Computed values

crystal	symmetry	case	experimental value	theory	remark	result
As2Se3	C2/m	sheet, 2 layers	-	r²SCAN+D4	-	EA 4.39 eV
Ga2Al3Sb5	Cm	neutral Al-on-Ga antisite (site 2 of 2), 30-atom cell	-	HSE06@PBE	-	calculated maximum bandgap in the neighbourhood of the Fermi energy 1.416 eV; calculated energy gap between occupied and unoccupied states 1.416 eV
ZnTe	F-43m	neutral H interstitial, 32-atom cell, Te-rich	-	PET-OMat-S (machine-learned potential)	-	formation enthalpy 1.62 eV
GeSi<sub>7</sub>	R3	germanium-site antimony, 1 out of 4	-	DFT (r2SCAN)	-	ΔE<sub>sub</sub> 0.65 eV
Cr	-	(001) film, about 10 Å thick, with Mn for the outermost Cr	-	DFT (PBEsol)	doubtful	E<sub>vac</sub> − E<sub>F</sub> 3.95 eV
Mg<sub>2</sub>Cd<sub>2</sub>HgTe<sub>5</sub>	C2	-	-	PET-OMat-S+D3(BJ) (machine-learned potential)	-	V/N 34.0 Å^3/atom
beta-gallia	-	-	formation enthalpy = -1089.1 kJ/mol, or -2.2576 eV/atom (monoclinic, 298 K)	DFT (PBEsol)	-	heat of formation -1.97 eV/atom
(100)-oriented HfIrSi<sub>2</sub> surface	Pmn2<sub>1</sub>	12.1 Å thick	-	DFT (PBEsol)	-	near-Fermi-level density of states (DOS, window half-width ≈ 0.2 eV) 0.429 states/eV per atom
(110)-oriented PdNi<sub>3</sub> surface	Pmmm	4.1 Å thick	-	DFT (PBEsol)	-	magnetization M 0.60 μ_B/atom
A15 triniobium aluminide	-	-	a = 5.186 Å (cubic), density = 7.2 g/cm³	DFT (r2SCAN)	-	unit-cell parameter a 5.179 Å; D<sub>calc</sub> 7.309 g/cm^3; average distance from each atom to its closest neighbor 2.666 Å; mean nearest-neighbour (NN) distance of aluminum for a coordination number of 12 2.895 Å
(0001)-oriented HfZr<sub>3</sub> surface	P6<sub>3</sub>/mmc	10.2 Å thick	-	DFT (PBEsol)	-	average distance from each atom to its closest neighbor 3.008 Å; geometric slab thickness excluding atomic radii 7.453 Å; minimum distance between any two atoms 3.008 Å
CaMg<sub>2</sub>AsN	C2/m	-	-	PET-MAD-S 1.6 (machine-learned potential)	-	Debye temperature (elastic) 459.9 K
SiGe	Iba2	-	-	GFN1-xTB (tight binding)	-	V/N 21.3 Å^3/atom
InGaSb<sub>2</sub>	P3m1	neutral antimony-on-indium antisite, calculated in a cell of 36 atoms	-	PBE0	-	net spin magnetisation per cell 2 Bohr magnetons; largest atomic spin magnetic moment 0.086 Bohr magnetons
Ge<sub>2</sub>SSe	Pmc2<sub>1</sub>	nanosheet, 2-layer slab	Ge2SSe (alloy, Pnma): ionisation energy = 5.6 eV (XPS)	HSE06@PBE	doubtful	ionisation energy 5.03 eV
NbSSe	R3m	nanosheet, 1 layer thick	-	PBE+D3(BJ)	-	near-Fermi-level density of states (DOS, window half-width ≈ 0.2 eV) 0.905 states/eV per atom